Simulation summary

Ag2CuTi3S8 (R-3m, no. 166) by PET-MAD-S 1.6 (machine-learned potential) => bulk elastic modulus 84 GPa
RuCuO4 (P21/c) by SevenNet-0 (machine-learned potential) => bulk elastic modulus 140 GPa
V6Ti2C4AsP3 (Cm, no. 8) by PET-OMat-S (machine-learned potential) => bulk elastic modulus 198 GPa
ZnCd3Hg2S6 (P1) by Stillinger-Weber (force field) => bulk elastic modulus 65 GPa
CuNiTe (P4/nmm, no. 129) by PET-OMat-S (machine-learned potential) => bulk elastic modulus 97 GPa
In2Ba3O4S2 (I4/mmm, no. 139) by PBEsol => bulk elastic modulus 75 GPa
BaLi2P2 (Fmmm, no. 69) by PET-OMAD-S (machine-learned potential) => bulk elastic modulus 42 GPa
AuAg3Se2 (R32, no. 155) by PBEsol => bulk elastic modulus 70 GPa
CsRbIn2O2 (Cm) by LDA => bulk elastic modulus 29 GPa
RhZrSc4 (C2/m, no. 12) by PET-OMat-S (machine-learned potential) => bulk elastic modulus 70 GPa
Zr4GaCo (I422) by PBEsol => bulk elastic modulus 124 GPa
PbMg2Se2Te (Cmc2_1, no. 36) by PBEsol => bulk elastic modulus 37 GPa
ordered Zr0.5Ti0.5As (P-3m1, no. 164) by SevenNet-l3i5 (machine-learned potential) => bulk elastic modulus 108 GPa
BiIn2NaI6 (R3, no. 146) by HISS => bulk elastic modulus 12 GPa
IrLi2I3Br3 (P1, no. 1) by r2SCAN+D3(BJ) => bulk elastic modulus 18 GPa
Ru3Rh2Co5 (P3m1) by MACE-MPA-0 (machine-learned potential) => bulk elastic modulus 234 GPa
PdRb2Br3I (Amm2, no. 38) by PBEsol => bulk elastic modulus 11 GPa
Pt2CuZn (I4/mmm) by PET-MAD-S 1.6 (machine-learned potential) => bulk elastic modulus 187 GPa
ScAgSe2 (P-3m1) by PBEsol => bulk elastic modulus 76 GPa
W2Co4SiGe3 (Amm2, no. 38) by r2SCAN => bulk elastic modulus 207 GPa
Pd2Sc3 (P4/mmm, no. 123) by SevenNet-0 (machine-learned potential) => bulk elastic modulus 83 GPa
Mg2Cr2O7 (C2/m) by PET-OMat-S (machine-learned potential) => bulk elastic modulus 108 GPa
In4Ag8YCe3 (Pm-3m, no. 221) by PET-OMat-S (machine-learned potential) => bulk elastic modulus 64 GPa
Au3Rh2Y3 (P-62m, no. 189) by MACE-MPA-0 (machine-learned potential) => bulk elastic modulus 96 GPa
CsAsS3 (Immm, no. 71) by PET-MAD-S 1.6 (machine-learned potential) => bulk elastic modulus 10 GPa
Zn2PdAg3Mg2 (Fmmm, no. 69) by SG4 => bulk elastic modulus 100 GPa
Hf2CSi (P6_3/mmc, no. 194) by PET-OMat-S (machine-learned potential) => bulk elastic modulus 162 GPa
Ti2AgLi3Cs4Te8 (C2, no. 5) by PET-MAD-S 1.6 (machine-learned potential) => bulk elastic modulus 15 GPa
Bi2SnHg (R-3m, no. 166) by rev-vdW-DF2 => bulk elastic modulus 44 GPa
InTe (C2/m, no. 12) by rev-vdW-DF2 => bulk elastic modulus 21 GPa [lab value: InTe (I4/mcm): bulk modulus = 28.7 GPa (high-pressure diffraction)]
Ni6Rh6Ir2WMo (I-42m, no. 121) by MACE-MPA-0 (machine-learned potential) => bulk elastic modulus 257 GPa
Al2ScAg3O6 (C2/m, no. 12) by MACE-MPA-0+D3(BJ) (machine-learned potential) => bulk elastic modulus 151 GPa